Computed values

Compound, Space group, Theory, Result, experiment
Mg2IrPt2Al, P4mm, "the learned potential PET-MAD, at its own relaxed structure and not DFT's", V_atom (MLIP) 14.83 A^3/atom; formation energy predicted by a machine-learning potential -0.931 eV per atom; energy above competing phases from a machine-learned potential 36 meV per atom, -
Ir2As, Fm-3m, r²SCAN, volume per atom 15.7 A^3/atom, -
ZnMoO4 (zinc molybdenum oxide), "R-3, No. 148", HSE, calculated direct gap Eg^dir 4.94 eV, "ZnMoO4 (wolframite, P2/c): band gap = 3.22 eV"
K2AgF4 (potassium silver fluoride), "Cmce, No. 64", GGA-PBE, volume per atom 18.5 A^3/atom, "volume = 17.95 Å³/atom (200 K, diffraction)"
Rb2La2Ti3O10 (rubidium lanthanum titanium oxide), "I4/mmm, No. 139", r²SCAN, D_calc 5.38 g/cc; E_hull (compound itself excluded from the hull) -17 meV per atom; cohesion energy 6.35 eV per atom, -
AgBiSBr2, Cmcm, optB86b-vdW, net magnetic moment μ 0.00 Bohr magnetons per atom, -
LiCoSe (lithium cobalt selenide), "Pmma, No. 51", r²SCAN, net magnetic moment μ 0.00 Bohr magnetons per atom, -
Ti4Ta5C8Cl2, P3m1, r2SCAN+rVV10, E_f -1.05 eV per atom, -